Calculated properties

Calculations on Zr2PdCu3Al2 (P3m1) with HSEsol yield a volume of 15.5 Å³/atom.
Measurements on HgTe (F-43m) at ambient pressure find a volume of 33.50 Å³/atom (diffraction). With vdW-DF2, we obtain for HgTe (P63/mmc) (at 2 GPa) a volume of 37.9 Å³/atom.
Calculations on C6H5N3OSe (P21) (at 6 GPa) with PET-OMat-S+D3(BJ) (machine-learned potential) yield a volume of 8.6 Å³/atom.
With PBEsol, we obtain for CuPN2 (I-42d) (biaxial ε∥ = -1.2%, (001) plane) a volume of 9.4 Å³/atom.
Experimentally, unstrained PbO2 (Pbcn) has a volume of 13.49 Å³/atom (diffraction). With PBEsol, we obtain for alpha-lead(IV) oxide (Pbcn) (uniaxially strained by -1.6% along [001]) a volume of 13.6 Å³/atom.
Calculations on Ti2NbCu6Al3 (P4/mmm) (-0.5% biaxial strain in the (001) plane) with PBEsol yield a volume of 13.4 Å³/atom.
Calculations on Rh5Pt4 (I4/mmm) with MACE-MPA-0 (machine-learned potential) yield a volume of 14.8 Å³/atom.
With rigid-ion Morse (force field), we obtain for BaAl2ZrO6 (R32) a volume of 10.9 Å³/atom.